Calculated properties

PBEsol+D3(BJ) predicts that GaAlSeS [P3m1] has a volume of 21.9 Å^3/atom. PET-OMAD-S (machine-learned potential) predicts that Ca1 S2 Sn1 [P4/nmm] has a volume of 23.2 Å^3/atom. MACE-MPA-0 (machine-learned potential) gives Cu1 In1 N1 Sc2 [P4/mmm] a volume of 15.9 Å^3/atom. r2SCAN+SOC predicts that Hf2 Ir2 Y1 [Fmmm] has a volume of 21.6 Å^3/atom. DFT-LDA predicts that N2 Pb1 Sr1 [I-42d] has a volume of 17.5 Å^3/atom. TM gives Al4 N3 Sb1 [P3m1] (at a pressure of 3 GPa) a volume of 13.4 Å^3/atom. DFT-LDA gives In1 N3 Sc2 [Pmmm] a volume of 11.3 Å^3/atom. PET-OMAD-S (machine-learned potential) gives Ca3 S8 Sn1 Sr3 [R-3m] (uniaxial [11-20] strain of +3%) a volume of 25.9 Å^3/atom. DFT (r2SCAN) predicts that Pb2 Y1 [Cmcm] (-1.5% (100) biaxial strain) has a volume of 28.0 Å^3/atom. When unstrained Pb2 Y1 (Cmcm) is measured, the volume is 27.77 Å³/atom (diffraction). PET-OMat-S (machine-learned potential) gives Mo1 Ni4 Pd1 [F-43m] a volume of 12.1 Å^3/atom. PET-OMat-S (machine-learned potential) predicts that Mg1 N2 Ta1 [R-3m] has a volume of 10.6 Å^3/atom. DFT-LDA predicts that YCuSn [P4/nmm] has a volume of 20.6 Å^3/atom. hybrid DFT (HSE06) gives Ni1 V4 [C2/m] (+3% (001) biaxial strain) a volume of 12.9 Å^3/atom. SG4 predicts that Mo3 Pb1 [Pm-3n] has a volume of 16.8 Å^3/atom. PET-OMat-S (machine-learned potential) predicts that CuAgHgSiTe4 [I-4] has a volume of 30.5 Å^3/atom. PBEsol+D3(BJ) gives As1 K1 Na2 O4 [I-42m] a volume of 14.3 Å^3/atom.